DFT results

Q: What does GGA-PBE give for Cs2HfI6 (Fm-3m, #225)?
A: The average electronic part of the relative permittivity is 3.808, the static refractive index n(0) averaged over directions is 1.951 and the signed birefringence (n_ε − n_ω) is 0.000.

Q: What does GGA-PBE give for Sr2HfTiO6 (Fm-3m, #225) (-2.4% uniaxial strain parallel to [001])?
A: The D_calc is 6.317 g/cm3, the average nearest-neighbor distance is 2.139 Å, the min. Ti–1NN distance is 1.914 Å, the maximum first-shell Ti–neighbour separation r_max is 1.986 Å and the ⟨ε_⊥⟩ is 0.538 %.

Q: What does MACE-MPA-0 (machine-learned potential) give for Ti6GaBSb (P-6) (-0.5% uniaxial strain along [0001])?
A: The energy difference ΔE with respect to the unstrained lattice is 0.120 meV/atom and the uniaxial stress (+ tensile, − compressive) is -0.501 GPa.

Task: estimate the MACE-MPA-0 (machine-learned potential) result for ordered AlAs0.5Sb0.5 (P3m1, #156).
Answer: formation energy -0.29 eV/atom

Experimentally, RuTi (Pm-3m) has a volume of 14.42 Å³/atom (diffraction).
Task: estimate the PET-MAD-S 1.6 (machine-learned potential) result for CsCl-type RuTi.
Answer: volume per atom 14.5 Å3/atom

Task: estimate the r²SCAN result for CdHgZnS3 (P3m1, #156).
Answer: arithmetic mean of the Voigt and Reuss shear moduli 19.21 GPa, E_VRH 52.34 GPa, elastic tensor component C11 90.21 GPa, elastic tensor component C12 47.60 GPa and elastic tensor component C13 46.35 GPa

In experiments on BaTe (Fm-3m), the volume is 42.62 Å³/atom (diffraction).
Q: What does r²SCAN give for NaCl-type BaTe?
A: The volume per atom is 44.5 Å3/atom.

Task: estimate the GFN1-xTB (tight binding) result for a two-dimensional (2D) nanosheet of Nb2MoWS8 (+1% in-plane biaxial strain).
Answer: DOS within ~0.2 eV of E_F 0.758 states/eV per atom, energy difference ΔE with respect to the unstrained lattice 2.021 meV/atom and mean in-plane stress (σ_xx + σ_yy)/2 (negative in compression) 0.946 N/m

Q: What does GGA-PBEsol give for In2Ga3P5 (R3m) (at 6 GPa)?
A: The min. optical phonon freq. at Γ (imag. as negative) is 36.19 1/cm.

Q: What does GGA-PBE give for TiWSn4 (Fdd2, #43) (+3% equibiaxial strain in (001))?
A: The volume per atom is 22.9 Å3/atom.

Task: estimate the PBEsol+U+D3(BJ) result for ZnSnO2 (P4mm, #99) (external pressure of 2 GPa).
Answer: theoretical E_gap 0.73 eV

Q: What does GGA-PBE give for CsCl-type RuSi (Pm-3m) (+1% biaxial strain in the (001) plane)?
A: The DOS within ~0.2 eV of E_F is 0.124 states/eV per atom.

Experiment gives unstrained HfO2 (P21/c) a band gap of 5.9 eV.
Task: estimate the GW (G₀W₀@LDA) result for HfO2 (P42/nmc, #137) (+1.5% equibiaxial strain in (001)).
Answer: theoretical E_gap 6.27 eV

Q: What does HSE give for a sheet of GeO2?
A: The E_vac − E_VBM is 9.84 eV.

Q: What does DFT-LDA give for Al3As2Sb (I-4m2, #119)?
A: The B_0 is 67 GPa.

As measured, SiO2 (P42/mnm) has an optical gap of 8.75 eV (single crystal, 290 K, optical absorption threshold).
Q: What does HSE06@PBE give for stishovite (SiO2) (P42/mnm, #136)?
A: The theoretical minimum direct energy gap is 7.845 eV.

Q: What does GGA-PBEsol give for L12 VRh3?
A: The DOS within ~0.2 eV of E_F is 0.585 states/eV per atom, the average Fermi velocity is 4.916 10⁵ m/s, the arithmetic mean of the Voigt and Reuss shear moduli is 176.9 GPa, the E_VRH is 440.4 GPa, the elastic tensor component C11 is 457.2 GPa and the elastic tensor component C12 is 202.8 GPa.

Experimentally, SnO2 (P42/mnm) has a density of 7 g/cm³ (288 to 298 K).
Task: estimate the GGA-PBE result for SnO2 (P42/nmc).
Answer: D_calc 7.007 g/cm3, unit cell dimension a 3.598 Å, c-axis length 5.519 Å and mean distance d_avg of the 4 nearest atoms from the Sn site 2.050 Å

Task: estimate the PET-OMat-S (machine-learned potential) result for Sn3S2Se (I4/mmm, #139) (same cell size and shape as Pb3S2Se) (remark: without LO-TO splitting).
Answer: highest phonon wavenumber at q = 0 (without LO–TO splitting) 153 1/cm

Q: What does PET-MAD-S 1.6 (machine-learned potential) give for Li2InAlTe4 (I-4, #82)?
A: The volume per atom is 31.6 Å3/atom.

Task: estimate the TPSS result for ordered HgS0.5Te0.5 (R3m, #160) (+1.5% uniaxial strain parallel to [11-20]) (remark: doubtful: so small a gap may close between the k-points).
Answer: theoretical E_gap 0.02 eV

Task: estimate the GGA-PBEsol result for ordered Sc0.5Al0.5N (P-3m1, #164) (-0.75% equibiaxial strain in (0001)) (remark: without LO-TO splitting).
Answer: highest phonon wavenumber at q = 0 (without LO–TO splitting) 759 1/cm

Q: What does MACE-MPA-0 (machine-learned potential) give for FeVN2 (R-3m, #166) (remark: doubtful: it relaxed to a cell whose proportions differ from the given one's by over 8%)?
A: The volume per atom is 8.4 Å3/atom.

In experiments on unstrained ZrRuSi (P-62m), the volume is 15.78 Å³/atom (diffraction).
Task: estimate the GGA-PBE result for ZrRuSi (P-62m, #189) (-1% equibiaxial strain in (0001)).
Answer: volume per atom 15.9 Å3/atom